Crystal; Space group; System; Functional; Remark; Result; measured
Ga1 In2 Sb3; I-4m2; -; PET-OMat-S (machine-learned potential); -; formation energy -0.1 eV/atom; -
Cd1 Mg1 Te4 Zn2; P3m1; -; PBE; -; "density 4.974 g/cm³; mean distance to the nearest neighbour 2.725 Å; lattice constant a 4.498 Å; lattice constant c 14.82 Å; mean distance from the Te site to its 4 nearest neighbours 2.764 Å"; -
As2 B5 N3; Imm2; -; GFN1-xTB (tight binding); without LO-TO splitting; highest zone-center phonon frequency 987 cm-1; -
WZrS2Te2; P-6m2; -; LDA; -; volume 21 Å³/atom; -
Ga1 Ge1 In10; C2; -; AM05; -; formation energy 0.1 eV/atom; -
wurtzite InN; P63mc; -3.6% biaxial strain in the (11-20) plane, other dimensions held; PBEsol; -; "energy relative to the unstrained cell 41.84 meV/atom; mean in-plane stress, positive in tension -12.60 GPa"; -
Ge1 S1 Se1; P3m1; -2.4% biaxial strain in the (0001) plane, other dimensions held; PBE+D3(BJ); -; "energy relative to the unstrained cell 14.35 meV/atom; mean in-plane stress, positive in tension -4.456 GPa"; -
CrMoN2; Cc; -; PBE; doubtful; volume 9 Å³/atom; -
N3 Nb2 Ta1; R32; -3% biaxial strain in the (0001) plane; PBEsol; -; strain normal to the (0001) plane 1.211 %; -
cubic GaN; -; -; AM05+SOC; without LO-TO splitting; highest zone-center phonon frequency 532 cm-1; highest zone-centre phonon 552 cm⁻¹
Ge1 O7 Sc2 Si1; Cm; -; LDA; -; formation energy -3.2 eV/atom; -
Cr1 Cu1 O2; C2/m; +1% biaxial strain in the (001) plane; PBEsol; -; calculated band gap 1.2 eV; unstrained Cr1 Cu1 O2 (R-3m): band gap 3.2 eV
γ-GaSe; R3m; +1% biaxial strain in the (0001) plane; PET-MAD-S 1.6+D3(BJ) (machine-learned potential); -; volume 25 Å³/atom; unstrained GaSe (P63/mmc): volume 24.13 Å³/atom (diffraction)
Ge1 Sc2 Se2 Te2; I-4m2; +1.6% biaxial strain in the (001) plane; PBEsol; -; "lattice constant a 5.678 Å; lattice constant c 11.38 Å; density 5.213 g/cm³; mean distance to the nearest neighbour 2.773 Å; shortest distance from Ge to its first shell of neighbours 2.842 Å; longest distance from Ge to its first shell of neighbours 2.881 Å"; -
MoGaAs; I4mm; -; PET-OMAD-S (machine-learned potential); -; lowest optical phonon at the zone centre (negative if imaginary) 171.7 cm⁻¹; -
Co1 Ho2 Si2; C2/m; -; PBE; -; formation energy -0.8 eV/atom; -
NiAs2; C2/c; -; PBEsol; -; volume 17 Å³/atom; NiAs2 (Pnnm): volume 16.29 Å³/atom (diffraction)
δ-MoN; P63mc; +0.75% uniaxial strain along [0001]; PBE; doubtful; energy relative to the unstrained cell 0.930 meV/atom; -
Pt1 S8 Sn3; R-3m; -; PBE; without LO-TO splitting; highest zone-center phonon frequency 325 cm-1; -
Nb2Te3Se; P3m1; -; PBE+D3(BJ); -; "density 7.555 g/cm³; mean distance to the nearest neighbour 2.717 Å; lattice constant a 3.578 Å; lattice constant c 12.84 Å; mean distance from the Te site to its 3 nearest neighbours 2.777 Å"; -
Pt1 Si1 Ti1; Pnma; +2% biaxial strain in the (010) plane; r²SCAN+rVV10; -; "energy relative to the unstrained cell 11.59 meV/atom; mean in-plane stress, positive in tension 6.160 GPa"; -
rock-salt SiC; Fm-3m; +3.6% uniaxial strain along [111]; PET-OMat-S (machine-learned potential); -; "energy relative to the unstrained cell 23.70 meV/atom; uniaxial stress, positive in tension 23.10 GPa"; -
scheelite-type YCrO4; -; -; PW91; -; net magnetic moment 0.2 μB/atom; -
Ge2 S1 Te1; Pm; -1% biaxial strain in the (001) plane; PBEsol; -; volume 24 Å³/atom; -